GePb2Si2C4Sn (P1), -0.5% uniaxial strain along [001] by r2SCAN (remark: without LO-TO splitting) => highest optical phonon frequency at Γ 738 cm-1
BSH (P21/m), on the lattice of BSF by vdW-DF3-opt1 (remark: without LO-TO splitting) => highest optical phonon frequency at Γ 2537 cm-1
WRh2 (Immm) by PBEsol (remark: without LO-TO splitting) => highest optical phonon frequency at Γ 227 cm-1
AgIr7 (P4/mmm) by PET-OMat-S (machine-learned potential) (remark: without LO-TO splitting) => highest optical phonon frequency at Γ 195 cm-1
Au2In (Fd-3m) by MACE-MPA-0 (machine-learned potential) (remark: without LO-TO splitting) => highest optical phonon frequency at Γ 187 cm-1
CdI2-type zirconium(IV) telluride, ε_[1-100] = +4.5%, uniaxial by HSE06+D3(BJ) (remark: without LO-TO splitting) => highest optical phonon frequency at Γ 233 cm-1
HfTiSi2C4 (P3m1) by PBEsol (remark: without LO-TO splitting) => highest optical phonon frequency at Γ 813 cm-1
ScPd2Ga2 (P-3m1) by PET-OMAD-S (machine-learned potential) (remark: without LO-TO splitting) => highest optical phonon frequency at Γ 246 cm-1
Ba2GaO3Cl (P4/nmm), keeping the Ba2ScO3Cl lattice by PBEsol (remark: without LO-TO splitting) => highest optical phonon frequency at Γ 616 cm-1
VSe4 (P4/mcc) by MACE-MPA-0 (machine-learned potential) (remark: without LO-TO splitting) => highest optical phonon frequency at Γ 237 cm-1
Cl (elemental chlorine) (Cmce), at p = 8 GPa by rVV10 (remark: without LO-TO splitting) => highest optical phonon frequency at Γ 434 cm-1; vs lab value: Cl (Cmce) at ambient pressure: highest zone-centre phonon 540 cm⁻¹ (15 K, Raman spectroscopy)
SrPbSb2O4Cl2 (Amm2) by PBEsol (remark: without LO-TO splitting) => highest optical phonon frequency at Γ 573 cm-1